Relaxed structures from a DFT study of interstitial Ta in BN (F-43m)

They can include metastable forms and reference structures, such as a clean host or a free molecule. Learned potentials proposed many of the starting structures, and made any amorphous part.

A periodic cell (B140N140Ta, charge +2, net moment 1 μB), relaxed in r2SCAN with forces of up to 0.44 eV/Å left:
281
Lattice="0 -10.829 -7.2194 10.829 7.2194 0 7.2194 0 10.829" pbc="T T T"
N 0.912 -9.919 -6.313
N 2.694 -8.132 -6.292
N 9.97 -4.466 -6.317
B 3.567 -9.055 -5.372
B 1.798 -7.22 -5.404
B 7.227 -5.33 -5.365
B 9.034 -3.585 -5.407
B 10.832 -1.799 -5.415
B 5.321 -7.243 -5.32
N 2.687 -9.94 -4.49
N 0.901 -8.12 -4.508
N 2.706 -6.317 -4.507
N 6.311 -6.319 -4.51
N 4.511 -4.511 -4.513
N 8.119 -4.463 -4.469
N 6.312 -2.703 -4.511
N 9.93 -2.698 -4.51
N 4.449 -8.135 -4.443
B 1.792 -9.022 -3.6
B 3.579 -7.219 -3.573
B 7.204 -7.209 -3.593
B 1.814 -5.415 -3.614
B 5.403 -5.405 -3.598
B 9.021 -5.392 -3.588
B 3.608 -3.609 -3.608
B 7.214 -3.585 -3.586
B 10.827 -3.603 -3.608
B 5.407 -1.809 -3.61
B 9.023 -1.807 -3.611
B 10.834 -0.004 -3.613
N 8.125 0.844 -2.759
N 2.692 -8.122 -2.689
N 6.313 -8.123 -2.7
N 4.506 -6.313 -2.699
N 8.113 -6.311 -2.709
N 2.709 -4.513 -2.708
N 6.31 -4.507 -2.702
N 9.923 -4.501 -2.703
N 4.508 -2.71 -2.707
N 8.118 -2.694 -2.694
N 11.726 -2.699 -2.71
N 6.31 -0.911 -2.708
N 9.932 -0.912 -2.712
N 11.744 0.895 -2.713
B 7.268 1.711 -1.855
B 3.607 -9.017 -1.796
B 5.411 -7.214 -1.796
B 9.011 -7.215 -1.811
B 3.608 -5.412 -1.798
B 7.21 -5.408 -1.8
B 10.822 -5.403 -1.816
B 1.811 -3.611 -1.809
B 5.407 -3.61 -1.799
B 9.018 -3.601 -1.798
B 12.635 -3.586 -1.825
B 3.604 -1.816 -1.806
B 7.214 -1.809 -1.798
B 10.83 -1.808 -1.803
B 5.403 -0.03 -1.804
B 9.038 -0.038 -1.818
B 12.636 -0.004 -1.796
B 10.867 1.791 -1.825
N 8.348 2.499 -1.154
N 4.514 -8.116 -0.9
N 8.124 -8.118 -0.901
N 2.706 -6.315 -0.897
N 6.316 -6.314 -0.9
N 9.907 -6.309 -0.923
N 4.509 -4.512 -0.897
N 8.116 -4.507 -0.902
N 11.726 -4.467 -0.942
N 2.703 -2.714 -0.902
N 6.312 -2.709 -0.897
N 9.922 -2.701 -0.898
N 13.54 -2.695 -0.909
N 0.904 -0.905 -0.906
N 4.501 -0.919 -0.897
N 8.125 -0.91 -0.896
N 11.741 -0.915 -0.898
N 9.982 0.845 -0.913
N 6.315 0.852 -0.876
N 11.733 2.704 -0.906
N 9.93 4.512 -0.909
B 12.634 -5.325 -0.089
B 5.423 -9.013 -0.002
B 3.611 -7.215 0.004
B 7.22 -7.215 0.002
B 5.413 -5.414 0.004
B 9.012 -5.407 -0.003
B 3.607 -3.615 0.003
B 7.214 -3.61 0.004
B 10.821 -3.592 -0.005
B 14.455 -3.576 -0.022
B 1.796 -1.819 0
B 5.406 -1.821 0.007
B 9.023 -1.81 0.007
B 12.641 -1.803 0.001
B 3.568 -0.056 0.017
B 7.216 -0.041 0.011
B 10.858 -0.03 0.005
B 9.132 1.714 -0.039
B 12.637 1.804 0.003
B 10.841 3.615 -0.01
B 9.078 5.498 0.006
B 5.298 1.635 0.13
Ta 7.343 3.324 0.176
N 11.65 -6.208 0.779
N 6.323 -8.116 0.901
N 4.513 -6.316 0.905
N 8.126 -6.315 0.903
N 2.704 -4.515 0.906
N 6.317 -4.514 0.906
N 9.911 -4.494 0.899
N 13.551 -4.461 0.865
N 4.507 -2.716 0.909
N 8.117 -2.706 0.906
N 11.729 -2.7 0.901
N 15.352 -2.693 0.895
N 2.68 -0.935 0.912
N 6.311 -0.921 0.92
N 9.926 -0.903 0.909
N 13.538 -0.899 0.904
N 8.106 0.904 0.898
N 11.731 0.901 0.907
N 9.918 2.719 0.89
N 11.724 4.506 0.904
N 4.437 0.782 0.969
N 8.265 4.751 1.045
N 6.051 2.454 1.168
B 7.228 -9.016 1.801
B 5.417 -7.216 1.804
B 9.028 -7.218 1.804
B 3.611 -5.417 1.807
B 7.221 -5.415 1.806
B 10.798 -5.38 1.795
B 5.415 -3.617 1.809
B 9.015 -3.602 1.806
B 12.635 -3.583 1.797
B 16.264 -3.584 1.79
B 3.599 -1.828 1.815
B 7.219 -1.818 1.815
B 10.829 -1.803 1.811
B 14.445 -1.794 1.802
B 1.797 -0.008 1.813
B 9.036 -0.013 1.823
B 12.638 0 1.809
B 10.836 1.797 1.816
B 12.633 3.602 1.807
B 10.848 5.43 1.81
B 5.388 -0.07 1.852
B 7.17 1.699 1.935
B 9.084 3.671 1.867
N 13.477 -6.199 2.605
N 6.329 -9.916 2.702
N 8.13 -8.119 2.707
N 6.321 -6.318 2.707
N 9.944 -6.325 2.704
N 4.513 -4.517 2.71
N 8.127 -4.515 2.707
N 11.714 -4.492 2.701
N 15.357 -4.487 2.693
N 6.321 -2.717 2.714
N 9.924 -2.702 2.708
N 13.538 -2.699 2.704
N 4.501 -0.939 2.736
N 8.124 -0.907 2.714
N 11.731 -0.9 2.709
N 15.344 -0.9 2.707
N 9.924 0.905 2.709
N 13.536 0.902 2.71
N 8.104 2.718 2.707
N 11.728 2.705 2.71
N 9.957 4.527 2.744
N 13.53 4.501 2.715
N 11.732 6.318 2.715
N 6.301 0.828 2.785
B 7.243 -10.806 3.607
B 9.021 -9.027 3.615
B 7.224 -7.219 3.606
B 5.418 -5.419 3.607
B 9.029 -5.415 3.609
B 12.591 -5.362 3.619
B 7.227 -3.615 3.61
B 10.818 -3.594 3.611
B 14.441 -3.59 3.602
B 5.419 -1.827 3.623
B 9.029 -1.807 3.614
B 12.633 -1.799 3.61
B 16.249 -1.799 3.604
B 3.604 -0.011 3.623
B 10.832 -0.003 3.615
B 14.44 0 3.608
B 9.032 1.797 3.621
B 12.636 1.8 3.61
B 10.843 3.611 3.627
B 14.441 3.601 3.61
B 12.636 5.413 3.612
B 10.802 -7.232 3.65
B 7.223 -0.039 3.652
B 5.391 1.788 3.656
N 8.13 -6.32 4.508
N 11.728 -6.329 4.52
N 6.325 -4.518 4.509
N 9.933 -4.513 4.508
N 13.533 -4.499 4.507
N 4.519 -2.717 4.515
N 8.131 -2.71 4.51
N 11.73 -2.702 4.512
N 15.343 -2.706 4.507
N 6.323 -0.924 4.533
N 9.929 -0.899 4.514
N 13.535 -0.901 4.511
N 17.15 -0.903 4.508
N 4.505 0.893 4.531
N 8.126 0.901 4.519
N 11.729 0.903 4.512
N 15.341 0.9 4.512
N 9.923 2.709 4.512
N 13.536 2.704 4.513
N 11.735 4.515 4.519
N 13.538 6.318 4.512
B 7.232 -5.418 5.404
B 10.82 -5.408 5.425
B 5.433 -3.613 5.402
B 9.035 -3.609 5.408
B 12.625 -3.596 5.419
B 7.233 -1.813 5.417
B 10.829 -1.802 5.415
B 14.437 -1.807 5.408
B 5.423 -0.003 5.422
B 9.03 -0.001 5.42
B 12.629 -0.003 5.411
B 16.246 -0.007 5.404
B 7.222 1.806 5.422
B 10.824 1.8 5.411
B 14.439 1.8 5.407
B 12.637 3.612 5.402
B 14.455 5.425 5.396
N 8.143 -4.515 6.3
N 6.334 -2.711 6.309
N 9.932 -2.707 6.314
N 8.13 -0.902 6.318
N 11.73 -0.9 6.319
N 15.34 -0.916 6.303
N 6.324 0.906 6.317
N 9.931 0.904 6.32
N 13.531 0.905 6.318
N 17.155 0.893 6.303
N 11.726 2.714 6.312
N 15.356 2.704 6.306
N 13.549 4.53 6.287
N 15.353 6.322 6.313
B 7.258 -3.613 7.188
B 9.033 -1.805 7.216
B 7.232 0.007 7.215
B 10.826 -0.005 7.219
B 14.435 -0.032 7.194
B 9.027 1.806 7.219
B 12.603 1.794 7.198
B 16.268 1.787 7.188
B 10.795 3.619 7.18
B 14.493 3.644 7.167
B 16.277 5.43 7.197
N 8.131 -2.707 8.115
N 6.33 -0.894 8.115
N 9.929 -0.904 8.121
N 8.129 0.906 8.12
N 11.734 0.904 8.131
N 9.94 2.714 8.126
N 13.552 2.725 8.086
N 17.208 2.697 8.065
N 15.377 4.518 8.099
B 12.84 4.09 8.514
B 16.337 3.597 8.934
B 7.234 -1.797 9.012
B 9.021 -0.006 9.022
B 10.81 1.778 9.032
B 14.492 5.486 8.955
B 12.962 3.104 9.681
N 9.915 0.883 9.933
N 11.671 2.581 10.066

A periodic cell (B140N140Ta, charge +2, net moment 1 μB), relaxed in r2SCAN with forces of up to 0.32 eV/Å left:
281
Lattice="0 -10.829 -7.2194 10.829 7.2194 0 7.2194 0 10.829" pbc="T T T"
N 0.909 -9.929 -6.317
N 2.715 -8.126 -6.324
N 9.921 -4.505 -6.316
B 3.622 -9.014 -5.417
B 1.812 -7.231 -5.428
B 5.413 -7.214 -5.418
B 7.196 -5.4 -5.412
B 9.011 -3.6 -5.406
B 10.83 -1.811 -5.419
N 2.723 -9.914 -4.505
N 0.907 -8.141 -4.53
N 4.52 -8.12 -4.514
N 2.721 -6.33 -4.531
N 6.311 -6.311 -4.51
N 4.53 -4.512 -4.533
N 8.114 -4.508 -4.509
N 6.315 -2.708 -4.51
N 9.921 -2.703 -4.507
B 1.825 -5.438 -3.655
B 1.81 -9.026 -3.614
B 3.622 -7.226 -3.622
B 7.193 -7.212 -3.589
B 5.423 -5.412 -3.62
B 9.008 -5.399 -3.597
B 3.646 -3.612 -3.649
B 7.213 -3.607 -3.606
B 10.823 -3.573 -3.576
B 5.418 -1.805 -3.612
B 9.015 -1.807 -3.609
B 10.829 -0.035 -3.645
N 2.78 -4.527 -2.779
N 11.74 0.839 -2.772
N 2.721 -8.138 -2.719
N 6.311 -8.121 -2.695
N 4.534 -6.326 -2.72
N 8.115 -6.311 -2.701
N 6.314 -4.511 -2.704
N 9.919 -4.503 -2.699
N 4.516 -2.708 -2.71
N 8.115 -2.708 -2.705
N 11.731 -2.687 -2.688
N 6.315 -0.905 -2.71
N 9.921 -0.908 -2.71
N 8.115 0.898 -2.711
B 1.889 -3.65 -1.929
B 10.833 1.726 -1.907
B 3.62 -9.032 -1.802
B 5.424 -7.226 -1.8
B 9.016 -7.21 -1.796
B 3.663 -5.43 -1.844
B 7.216 -5.41 -1.798
B 10.817 -5.403 -1.796
B 5.42 -3.607 -1.807
B 9.014 -3.605 -1.799
B 12.632 -3.594 -1.789
B 3.62 -1.797 -1.817
B 7.213 -1.808 -1.808
B 10.82 -1.803 -1.802
B 5.411 -0.002 -1.815
B 9.008 -0.012 -1.818
B 12.646 -0.049 -1.847
B 7.192 1.797 -1.822
N 11.955 2.477 -1.188
N 9.673 4.649 -1.044
N 4.532 -8.139 -0.897
N 8.122 -8.12 -0.901
N 2.791 -6.398 -0.942
N 6.318 -6.318 -0.897
N 9.922 -6.312 -0.902
N 4.511 -4.519 -0.897
N 8.116 -4.51 -0.897
N 11.724 -4.504 -0.902
N 2.699 -2.724 -0.889
N 6.313 -2.71 -0.9
N 9.92 -2.703 -0.899
N 13.537 -2.699 -0.895
N 0.899 -0.903 -0.893
N 4.514 -0.904 -0.906
N 8.112 -0.907 -0.905
N 11.732 -0.897 -0.899
N 6.303 0.896 -0.911
N 9.924 0.906 -0.906
N 8.077 2.703 -0.923
B 12.697 1.678 -0.229
Ta 11.008 3.666 -0.058
B 5.427 -9.033 0.004
B 3.654 -7.262 0.009
B 7.224 -7.22 0.006
B 5.427 -5.422 0.009
B 9.02 -5.411 0.004
B 12.622 -5.409 -0.005
B 3.63 -3.599 -0.011
B 7.217 -3.611 0.003
B 10.821 -3.606 0.002
B 14.436 -3.606 0.002
B 5.414 -1.808 -0.004
B 9.012 -1.81 -0.004
B 12.635 -1.809 0.007
B 1.891 -1.683 0.037
B 3.647 0.037 -0.003
B 7.188 -0.021 -0.007
B 10.798 -0.019 -0.026
B 5.416 1.813 -0.007
B 8.921 1.769 -0.013
B 7.19 3.617 -0.008
B 8.932 5.468 -0.017
N 6.326 -8.129 0.907
N 4.531 -6.334 0.914
N 8.123 -6.317 0.905
N 11.725 -6.313 0.896
N 6.317 -4.515 0.909
N 9.922 -4.508 0.903
N 13.52 -4.502 0.894
N 4.509 -2.714 0.911
N 8.117 -2.707 0.904
N 11.725 -2.7 0.903
N 15.342 -2.705 0.903
N 6.302 -0.915 0.902
N 9.921 -0.896 0.902
N 13.552 -0.917 0.911
N 2.781 -0.832 0.915
N 4.533 0.921 0.901
N 8.068 0.865 0.898
N 11.785 0.855 0.923
N 6.311 2.712 0.9
N 8.08 4.531 0.903
N 2.749 -4.555 0.954
N 9.678 2.612 0.996
N 11.96 4.799 1.134
B 12.111 2.315 1.297
B 7.226 -9.027 1.808
B 5.434 -7.236 1.817
B 9.027 -7.219 1.805
B 7.225 -5.419 1.811
B 10.825 -5.412 1.802
B 5.426 -3.618 1.816
B 9.021 -3.611 1.806
B 12.624 -3.604 1.804
B 16.23 -3.594 1.804
B 3.663 -1.765 1.823
B 7.21 -1.814 1.806
B 10.824 -1.809 1.807
B 14.448 -1.815 1.814
B 12.672 -0.057 1.84
B 1.825 0.041 1.823
B 5.423 0.008 1.808
B 8.982 -0.028 1.801
B 7.19 1.802 1.812
B 10.567 1.795 1.818
B 8.923 3.623 1.839
B 3.669 -5.457 1.851
B 12.706 3.839 1.931
B 10.833 5.518 1.883
N 6.319 -9.93 2.709
N 8.127 -8.126 2.707
N 6.326 -6.325 2.714
N 9.928 -6.317 2.704
N 4.531 -4.522 2.729
N 8.123 -4.514 2.709
N 11.726 -4.507 2.704
N 15.287 -4.463 2.703
N 6.317 -2.712 2.714
N 9.924 -2.704 2.706
N 13.522 -2.695 2.709
N 4.535 -0.888 2.722
N 8.11 -0.912 2.711
N 11.73 -0.907 2.717
N 15.35 -0.913 2.716
N 6.313 0.903 2.715
N 9.89 0.875 2.738
N 13.558 0.879 2.733
N 8.072 2.714 2.746
N 9.924 4.517 2.703
N 11.785 2.689 2.758
N 13.62 4.557 2.795
N 11.738 6.385 2.769
B 9.031 -9.023 3.605
B 7.227 -7.227 3.612
B 10.832 -7.219 3.602
B 5.434 -5.428 3.626
B 9.028 -5.418 3.608
B 12.627 -5.408 3.603
B 7.225 -3.616 3.614
B 10.827 -3.609 3.608
B 14.412 -3.587 3.609
B 18.045 -3.6 3.614
B 5.43 -1.804 3.624
B 9.022 -1.81 3.611
B 12.631 -1.81 3.62
B 16.248 -1.811 3.616
B 3.621 0.013 3.621
B 7.215 -0.002 3.616
B 10.831 -0.015 3.627
B 14.459 -0.023 3.632
B 5.415 1.808 3.615
B 8.984 1.811 3.639
B 10.798 3.642 3.632
B 12.673 1.771 3.67
B 14.484 3.605 3.658
B 12.643 5.463 3.663
N 8.128 -6.324 4.51
N 11.734 -6.316 4.504
N 6.326 -4.518 4.519
N 9.929 -4.513 4.508
N 13.526 -4.502 4.508
N 4.533 -2.707 4.535
N 8.124 -2.71 4.514
N 11.728 -2.706 4.512
N 15.336 -2.704 4.516
N 6.324 -0.903 4.52
N 9.926 -0.904 4.514
N 13.537 -0.909 4.521
N 17.15 -0.91 4.513
N 4.519 0.904 4.518
N 8.114 0.901 4.523
N 11.733 0.894 4.522
N 15.35 0.891 4.521
N 9.922 2.711 4.508
N 13.552 2.702 4.53
N 11.727 4.519 4.511
N 13.544 6.338 4.535
B 7.225 -5.425 5.411
B 10.839 -5.417 5.399
B 5.426 -3.615 5.425
B 9.029 -3.613 5.409
B 12.636 -3.607 5.407
B 7.225 -1.808 5.417
B 10.83 -1.806 5.413
B 14.438 -1.808 5.422
B 5.42 0.001 5.417
B 9.025 -0.001 5.418
B 12.638 -0.012 5.426
B 16.247 -0.011 5.417
B 7.215 1.807 5.423
B 10.827 1.805 5.42
B 14.45 1.792 5.427
B 12.629 3.61 5.419
B 14.442 5.42 5.425
N 8.129 -4.521 6.312
N 6.322 -2.71 6.321
N 9.932 -2.708 6.311
N 8.127 -0.905 6.318
N 11.73 -0.906 6.318
N 15.339 -0.906 6.319
N 6.323 0.903 6.317
N 9.926 0.903 6.315
N 13.535 0.896 6.318
N 17.147 0.891 6.311
N 11.725 2.708 6.311
N 15.341 2.701 6.316
N 13.519 4.516 6.302
N 15.34 6.324 6.316
B 7.218 -3.62 7.207
B 9.032 -1.801 7.209
B 7.224 0.01 7.208
B 10.831 0 7.216
B 14.435 -0.007 7.218
B 9.027 1.808 7.219
B 12.627 1.801 7.214
B 16.235 1.792 7.209
B 10.824 3.613 7.218
B 14.409 3.609 7.194
B 16.229 5.416 7.203
N 8.12 -2.722 8.118
N 6.309 -0.879 8.097
N 9.926 -0.908 8.122
N 8.127 0.901 8.121
N 11.727 0.9 8.115
N 9.927 2.709 8.118
N 13.519 2.704 8.107
N 17.14 2.702 8.112
N 15.285 4.514 8.069
B 7.178 -1.767 8.981
B 9.033 0.007 9.015
B 10.83 1.809 9.016
B 12.624 3.612 9.014
B 16.15 3.623 8.968
B 14.407 5.429 9.008
N 9.934 0.906 9.922
N 11.731 2.71 9.919
N 13.523 4.519 9.916

A periodic cell (B64N64Ta, charge +3), relaxed in r2SCAN with forces of up to 0.41 eV/Å left:
129
Lattice="-7.2194 0 7.2194 0 7.2194 7.2194 -7.2194 7.2194 0" pbc="T T T"
B -2.338 2.325 1.28
B -5.439 7.235 1.8
B -7.183 8.995 1.832
N -2.685 2.698 2.725
N -4.53 4.532 2.682
N -6.338 6.326 2.695
N -8.127 8.114 2.71
B -0.005 3.617 3.612
B -3.663 3.658 3.62
B -5.445 5.439 3.604
B -7.226 7.216 3.611
B -9.01 9.001 3.649
B -5.439 9.027 3.592
N -4.532 2.725 4.488
N -6.338 4.528 4.495
N -2.73 4.529 4.489
N -8.145 6.322 4.503
N -4.536 6.33 4.494
N -9.948 8.127 4.501
N -6.339 8.129 4.498
N -8.142 9.936 4.499
B -3.629 1.822 5.406
B -5.433 3.633 5.401
B -1.831 3.621 5.404
B -7.228 5.44 5.387
B -3.641 5.428 5.399
B -9.039 7.234 5.397
B -5.444 7.223 5.388
B -7.252 9.029 5.397
B -5.514 10.846 5.356
N -6.341 2.72 6.3
N -8.156 4.511 6.313
N -4.534 4.526 6.298
N -9.958 6.327 6.311
N -6.337 6.329 6.296
N -2.73 6.335 6.295
N -11.755 8.139 6.299
N -8.15 8.133 6.296
N -4.531 8.141 6.292
N -9.951 9.942 6.297
N -6.368 9.938 6.285
N -8.152 11.749 6.294
Ta -10.616 3.699 7.136
B -5.428 1.819 7.21
B -7.211 3.641 7.186
B -3.631 3.623 7.203
B -5.433 5.426 7.194
B -1.83 5.421 7.205
B -8.958 5.554 7.22
B -3.663 7.207 7.168
B -10.859 7.25 7.212
B -7.228 7.253 7.195
B -9.051 9.042 7.201
B -5.513 9.016 7.178
B -7.266 10.845 7.2
B -5.515 12.691 7.199
N -8.105 2.683 8.146
N -6.34 4.525 8.104
N -11.757 6.334 8.106
N -4.532 6.336 8.1
N -8.091 6.386 8.109
N -13.551 8.127 8.109
N -9.95 8.139 8.105
N -6.354 8.127 8.095
N -2.684 8.099 8.127
N -11.754 9.941 8.103
N -8.151 9.942 8.101
N -9.951 11.747 8.102
N -6.367 11.758 8.105
N -8.141 13.544 8.107
N -4.722 9.86 8.178
N -9.734 4.798 8.33
B -5.428 3.617 9.008
B -3.629 5.42 9.004
B -7.201 5.46 9.013
B -5.456 7.218 8.998
B -9.037 7.267 9.015
B -10.855 9.04 9.006
B -7.252 9.045 9.001
B -3.873 9.011 9.033
B -9.051 10.844 9.004
B -5.513 10.867 9.029
B -7.252 12.648 9.016
B -9.01 14.397 9.044
B -8.97 3.832 9.126
B -10.861 5.532 9.088
N -6.328 6.338 9.906
N -9.945 6.377 9.947
N -11.757 8.135 9.909
N -8.135 8.142 9.902
N -4.558 8.111 9.933
N -13.55 9.934 9.916
N -9.95 9.939 9.905
N -6.353 9.95 9.917
N -11.755 11.745 9.905
N -8.149 11.748 9.911
N -9.947 13.542 9.916
N -8.079 4.563 9.971
B -5.439 5.426 10.801
B -9.043 5.462 10.847
B -10.855 7.237 10.81
B -7.236 7.24 10.806
B -3.623 7.226 10.819
B -9.037 9.03 10.779
B -5.456 9.049 10.828
B -10.86 10.833 10.795
B -7.228 10.851 10.793
B -9.04 12.648 10.812
N -8.138 6.334 11.711
N -9.945 8.098 11.668
N -6.329 8.138 11.706
N -11.758 9.937 11.708
N -8.092 9.935 11.659
N -13.582 11.746 11.687
N -9.957 11.734 11.716
N -11.758 13.567 11.696
B -10.861 8.96 12.515
B -8.959 10.825 12.491
B -7.252 5.431 12.615
B -9.043 7.2 12.584
B -5.44 7.245 12.62
B -7.202 9.034 12.587
B -10.89 12.691 12.574
N -9.742 9.717 13.248
N -11.977 11.86 13.404
N -8.081 8.075 13.482
N -13.584 13.577 13.519
B -8.976 8.919 14.21
B -7.225 7.216 14.428

A periodic cell (B64N64Ta, charge +1), relaxed in r2SCAN with forces of up to 0.49 eV/Å left:
129
Lattice="-7.2194 0 7.2194 0 7.2194 7.2194 -7.2194 7.2194 0" pbc="T T T"
B -2.124 1.981 0.738
B -5.458 7.238 1.789
B -7.229 9.034 1.869
B -1.765 3.687 1.985
N -4.527 4.535 2.704
N -6.344 6.336 2.697
N -8.148 8.124 2.744
N -2.742 2.741 2.809
B -3.64 0.004 3.634
B -5.436 1.822 3.615
B -0.015 3.636 3.639
B -5.439 5.44 3.604
B -1.826 5.448 3.632
B -7.239 7.23 3.623
B -5.465 9.039 3.577
B -3.645 3.64 3.655
B -9.051 9.036 3.662
N -4.551 2.73 4.529
N -6.336 4.537 4.499
N -2.736 4.546 4.529
N -8.144 6.328 4.513
N -4.54 6.335 4.5
N -9.956 8.129 4.533
N -6.338 8.135 4.511
N -8.141 9.946 4.529
B -3.641 1.824 5.426
B -5.447 3.636 5.418
B -1.831 3.632 5.425
B -7.234 5.439 5.399
B -3.643 5.437 5.417
B -0.028 5.434 5.411
B -9.046 7.238 5.418
B -5.433 7.235 5.404
B -7.243 9.039 5.419
B -5.481 10.848 5.382
N -6.367 2.72 6.313
N -8.175 4.502 6.311
N -4.546 4.533 6.315
N -9.951 6.335 6.321
N -6.335 6.335 6.308
N -2.728 6.342 6.306
N -11.767 8.14 6.317
N -8.142 8.14 6.313
N -4.498 8.165 6.302
N -9.955 9.947 6.317
N -6.343 9.94 6.311
N -8.146 11.754 6.313
B -5.455 1.823 7.217
Ta -10.451 3.52 7.201
B -7.255 3.618 7.24
B -3.641 3.629 7.214
B -5.445 5.43 7.218
B -1.829 5.434 7.213
B -8.977 5.537 7.241
B -10.861 7.243 7.217
B -3.633 7.217 7.236
B -0.046 7.249 7.209
B -7.22 7.256 7.215
B -9.047 9.045 7.212
B -5.457 9.03 7.225
B -7.242 10.848 7.212
B -5.468 12.657 7.201
N -6.355 4.529 8.117
N -11.761 6.335 8.111
N -4.547 6.325 8.115
N -8.089 6.387 8.116
N -9.952 8.141 8.11
N -6.336 8.128 8.108
N -13.594 8.152 8.112
N -11.769 9.945 8.109
N -8.141 9.945 8.108
N -9.955 11.753 8.108
N -6.341 11.75 8.11
N -8.154 13.562 8.113
N -4.651 9.828 8.236
N -8.116 2.788 8.316
N -9.731 4.787 8.332
N -2.797 7.983 8.31
B -5.449 3.624 9.017
B -3.638 5.426 9.019
B -7.223 5.45 9.038
B -5.437 7.233 9.032
B -9.037 7.257 9.014
B -10.865 9.04 9.002
B -7.229 9.046 9.003
B -5.456 10.842 9.03
B -9.044 10.853 9.001
B -7.24 12.657 9.005
B -10.851 5.501 9.076
B -3.698 9.016 9.119
B -9.05 14.389 9.094
N -6.332 6.337 9.924
N -9.951 6.365 9.938
N -11.776 8.134 9.893
N -8.127 8.139 9.894
N -13.561 9.943 9.935
N -9.952 9.945 9.894
N -6.328 9.95 9.91
N -11.77 11.752 9.903
N -8.136 11.761 9.893
N -8.107 4.574 10.006
N -4.557 8.11 9.988
N -9.954 13.524 9.951
B -9.029 9.03 10.749
B -5.442 5.432 10.825
B -10.868 7.217 10.781
B -7.234 7.236 10.811
B -10.871 10.854 10.773
B -7.197 10.861 10.762
B -9.047 12.666 10.801
N -9.965 8.068 11.612
N -11.807 9.942 11.65
N -8.052 9.962 11.596
N -9.953 11.793 11.649
N -8.141 6.326 11.708
N -6.324 8.138 11.706
N -13.573 11.753 11.72
N -11.762 13.556 11.729
B -10.911 8.982 12.401
B -8.976 10.895 12.36
B -9.064 7.181 12.543
B -7.19 9.055 12.54
B -5.443 7.239 12.633
B -10.875 12.663 12.606
N -9.836 9.851 12.867
N -8.112 8.095 13.374
N -11.874 11.795 13.441
N -13.584 13.575 13.532
B -9.09 9.053 13.71

A periodic cell (B64N64Ta, charge +1, net moment 2 μB), relaxed in r2SCAN with forces of up to 0.44 eV/Å left:
129
Lattice="-7.2194 0 7.2194 0 7.2194 7.2194 -7.2194 7.2194 0" pbc="T T T"
B -2.015 2.011 0.744
B -5.447 7.234 1.788
B -3.698 1.765 1.945
B -1.768 3.694 1.945
B -9.04 7.187 1.884
B -7.19 9.036 1.885
N -4.532 4.529 2.705
N -6.339 6.336 2.7
N -2.74 2.736 2.79
N -8.13 8.127 2.753
B -3.64 0.008 3.635
B -5.445 1.822 3.622
B -3.644 3.64 3.648
B -0.011 3.637 3.635
B -5.44 5.437 3.606
B -1.826 5.441 3.622
B -7.232 7.228 3.629
B -9.04 9.037 3.659
N -4.548 2.73 4.526
N -6.336 4.535 4.501
N -2.733 4.544 4.526
N -8.14 6.328 4.516
N -4.538 6.333 4.501
N -9.951 8.133 4.529
N -6.332 8.136 4.516
N -8.137 9.948 4.529
B -3.637 1.825 5.424
B -5.443 3.637 5.418
B -1.828 3.634 5.424
B -7.235 5.431 5.406
B -3.64 5.439 5.418
B -0.031 5.442 5.41
B -9.043 7.236 5.42
B -5.434 7.233 5.405
B -7.239 9.04 5.42
N -6.357 2.721 6.311
N -8.173 4.494 6.308
N -4.54 4.537 6.316
N -9.95 6.334 6.316
N -6.335 6.332 6.31
N -2.724 6.354 6.311
N -11.763 8.141 6.315
N -8.142 8.139 6.313
N -4.497 8.171 6.308
N -9.952 9.948 6.316
N -6.337 9.947 6.316
N -8.145 11.759 6.315
B -5.446 1.823 7.216
B -7.241 3.617 7.242
B -3.636 3.632 7.215
B -5.438 5.434 7.219
B -1.827 5.443 7.216
B -9.01 5.481 7.234
B -10.856 7.239 7.214
B -7.239 7.235 7.215
B -3.62 7.237 7.242
B -9.047 9.044 7.212
B -5.486 9.005 7.234
B -7.243 10.853 7.214
N -6.343 4.534 8.117
N -11.756 6.333 8.108
N -4.537 6.34 8.117
N -8.114 6.355 8.11
N -13.577 8.15 8.116
N -9.95 8.139 8.108
N -6.359 8.109 8.11
N -11.762 9.948 8.109
N -8.142 9.947 8.108
N -9.951 11.759 8.109
N -6.336 11.753 8.108
N -8.153 13.574 8.116
N -8.041 2.772 8.33
N -9.781 4.693 8.288
N -2.776 8.038 8.329
N -4.699 9.777 8.289
B -5.439 3.628 9.019
B -7.23 5.442 9.032
B -3.632 5.436 9.02
B -9.044 7.239 9.007
B -5.445 7.227 9.032
B -10.861 9.039 9.002
B -7.243 9.041 9.007
B -9.043 10.857 9.002
B -7.237 12.664 9.007
B -10.844 5.472 9.053
B -5.476 10.842 9.054
N -9.952 6.343 9.923
N -6.339 6.335 9.919
N -11.769 8.132 9.894
N -8.136 8.133 9.891
N -13.539 9.945 9.949
N -9.951 9.948 9.894
N -6.347 9.948 9.923
N -11.763 11.76 9.902
N -8.135 11.766 9.894
N -9.949 13.536 9.949
N -8.107 4.563 9.996
N -4.567 8.104 9.996
B -9.032 9.029 10.749
B -5.443 5.439 10.82
B -10.866 7.204 10.772
B -7.24 7.236 10.809
B -12.674 9.04 10.801
B -10.866 10.863 10.773
B -7.208 10.863 10.772
B -9.044 12.672 10.801
N -9.967 8.061 11.604
N -11.805 9.948 11.649
N -8.065 9.964 11.604
N -9.951 11.802 11.649
N -8.145 6.328 11.706
N -6.332 8.141 11.706
N -13.576 11.76 11.716
N -11.764 13.572 11.716
B -10.91 8.977 12.38
B -8.981 10.907 12.381
B -9.064 7.189 12.545
B -7.193 9.061 12.545
B -5.445 7.248 12.629
B -12.696 10.869 12.594
B -10.872 12.693 12.594
N -9.858 9.855 12.864
N -8.119 8.116 13.379
N -11.873 11.87 13.4
N -13.592 13.589 13.53
B -9.094 9.091 13.711
B -7.264 7.261 14.432
Ta -10.628 10.624 14.4
B -12.684 12.681 14.413
